DFT results

compound & space group & case & theory & remark & computed energy band gap [eV] & experiment \\
\hline
Pd$_{2}$Si (palladium silicide) & Immm & on the lattice of Cu2Si & rVV10 & - & 0.00 & unstrained Pd2Si (P-62m): band gap = 0 eV (a metal, no gap) \\
MgCdAl$_{4}$O$_{8}$ (magnesium cadmium aluminum oxide) & F-43m & - & GGA-PBEsol & - & 3.56 & - \\
LaSnSbSe6 & P312 & - & BLYP & doubtful: the gap is so narrow that the bands may be crossed or inverted & 0.06 & - \\
MoSi2-type Au$_{2}$Al & - & +3% biaxial strain in the (110) plane & GGA-PBEsol & - & 0.00 & unstrained Au2Al (phase not stated): band gap = 0 eV (metallic, no gap) \\
RbAgBr$_{2}$ (rubidium silver bromide) & R-3m & - & evGW0@r2SCAN & - & 4.48 & - \\
intermetallic BaZn & Pm-3m & - & HSE & - & 0.00 & - \\
GaPS2Se2 & C2 & with the lattice vectors of InPS2Se2 & HSE & - & 3.06 & - \\
BaCaCu4Si4N2 & Cmmm & - & HSE12 & - & 0.00 & - \\
Sr2TiGeO6 & Fm-3m & - & HSE & - & 4.46 & - \\
cristobalite-type PNO & I2$_{1}$2$_{1}$2$_{1}$ & -2% biaxial strain in the (010) plane & LDA & - & 4.92 & - \\
Zr2B & R3m & - & r²SCAN & - & 0.00 & - \\
TiO2-II & Pbcn & +2.4% uniaxial strain along [010] & HSE & - & 4.15 & TiO2 (Pbcn): band gap = 3.18 eV (powder, nanostructure, valence-loss EELS and UV-VIS diffuse reflectance) \\
intermetallic Al$_{5}$Ga & Cmmm & - & SG4 & - & 0.00 & - \\
Ga & Cmcm & - & HSE & - & 0.00 & Ga (Cmce): band gap = 0 eV (a metal, no gap) \\
InSb (indium antimonide) & P4/nmm & - & vdW-DF3-opt1 & - & 0.00 & InSb (zincblende, F-43m): band gap = 0.17 eV (300 K) \\
InAl$_{4}$PAs$_{4}$ & R3m & +0.75% uniaxial strain along [0001] & HSE & - & 1.47 & - \\
Ba$_{2}$Cu$_{2}$Cd$_{2}$S$_{5}$ (barium copper cadmium sulfide) & C2/m & -2% uniaxial strain along [001] & r2SCAN+rVV10 & - & 1.54 & unstrained Ba2Cu2Cd2S5 (C2/m): band gap = 2.21 eV (UV-vis diffuse reflectance) \\
MgCd$_{2}$Se$_{3}$ (magnesium cadmium selenide) & P3m1 & - & MGGAC & - & 2.22 & - \\
intermetallic W$_{5}$Mo & P4/mmm & on the lattice of Nb5Mo & HSE & - & 0.00 & - \\
intermetallic GdFe$_{2}$ & Fd-3m & - & rVV10+U & not the ground state & 0.00 & - \\
LiAgIn$_{2}$Se$_{3}$Te & P1 & - & HSE & - & 1.69 & - \\
BaZrN2 & I-42d & - & RS-DDH & - & 3.30 & BaZrN2 (P4/nmm): band gap = 1.97 eV (polycrystal, optical absorption edge) \\
YZr$_{4}$O$_{9}$ (yttrium zirconium oxide) & P1 & - & AM05 & - & 0.00 & - \\
Sc$_{2}$GaAlN$_{4}$ (scandium gallium aluminum nitride) & P2/m & +1% uniaxial strain along [100] & GW (G0W0@r2SCAN) & doubtful: the step to a band edge, which was taken from another method's bands, may not hold here & 2.39 & - \\
GaBP$_{2}$ & R3m & +1.5% biaxial strain in the (10-10) plane & HLE17 & - & 1.22 & - \\
Ti3Se2Te4 & P-3m1 & - & HSE03 & - & 0.00 & - \\
ZrSiO$_{4}$ & I-4 & on the lattice of TiSiO4 & DD-r2SCANH & - & 9.00 & unstrained ZrSiO4 (phase not stated): band gap = 6.5 eV (approximate) \\
NiSnF$_{6}$ (nickel tin fluoride) & R-3 & -3% uniaxial strain along [0001] & LDA & - & 1.12 & - \\
wurtzite InP & - & -4.5% biaxial strain in the (10-10) plane, other dimensions held & mBJ & - & 1.81 & InP (P63mc): band gap = 1.42 eV (nanostructure, 300 K, photoluminescence) \\
intermetallic Mn$_{2}$Pt$_{3}$Cu & P4/mmm & - & BEEF-vdW & - & 0.00 & - \\
Y$_{6}$BiO$_{12}$ (yttrium bismuth oxide) & R-3 & - & LDA (VWN) & - & 0.00 & - \\
α-Bi$_{2}$SeO$_{5}$ & - & - & N12 & - & 3.12 & - \\